Computed values

At the HSE06@PBE level, hexagonal PtSSe in #186 shows a calculated direct band gap of 1.464 eV.
According to PBE0, TiMnIrSn in F-43m has a calculated direct band gap of 2.521 eV.
At the r²SCAN level, SrCu2GeS4 in P3221 shows a calculated direct band gap of 1.562 eV.
At the MS2 level, Hf3Pt2NiGe3 in P3m1 shows a calculated direct band gap of 1.333 eV.
According to N12-SX, monoclinic CdHg₃Mg₄S₂Se₆ in #8 (-1% axial strain in the [010] direction) has a calculated direct band gap of 1.171 eV.
According to HSE12s, CuCoSnS4 in Imma has a calculated direct band gap of 1.426 eV.
At the HSE06+D3 level, triclinic C₂₈H₁₂F₄N₄O₂S₂ in #2 (under 1 GPa pressure) shows a calculated direct band gap of 0.794 eV.
According to HSE, orthorhombic cadmium aluminum oxide (CdAl₂O₄) in #74 ((001) plane strained biaxially by +4.5%) has a calculated direct band gap of 3.401 eV, a directionally averaged hole effective mass (harmonic mean) of 1.046 m_e, an E_strain of 31.89 meV/atom and an average in-plane stress (σxx + σyy)/2 (tensile > 0) of 9.987 GPa.
According to HSE, orthorhombic Cu₂HgSiO₄ in #31 (-2.25% axial strain in the [010] direction) has a calculated direct band gap of 0.246 eV.
At the rMGGAC level, In3Ga2Sb5 in I-4m2 shows a calculated direct band gap of 1.230 eV.
At the LDA level, triclinic C₃₁H₂₇NO in #1 shows a calculated direct band gap of 1.968 eV.
At the HSE level, Pb2SnS3 in Amm2 (-1% uniaxial strain along [001]) shows a calculated direct band gap of 1.224 eV.
According to vdW-DF-cx, inverse spinel Mg2TiO4 in Imma (+3% biaxial strain in the (001) plane) has a calculated direct band gap of 2.753 eV.
According to rev-vdW-DF2, PdSnS2Te in C2/m has a calculated direct band gap of 0.953 eV.
When unstrained AgAlS2 (I-42d) is measured, the band gap is 3.13 eV (single crystal, room-temperature gap). At the HSE level, trigonal silver aluminum sulfide (AgAlS₂) in #156 (-0.5% axial strain in the [112̄0] direction) shows a calculated direct band gap of 2.940 eV, an E_strain of 0.158 meV/atom and a uniaxial stress (tension positive) of -0.543 GPa.
According to HSE, rhombohedral In₃Al₄P₄As₃ in #160 (under 1.5 GPa pressure) has a calculated direct band gap of 1.693 eV.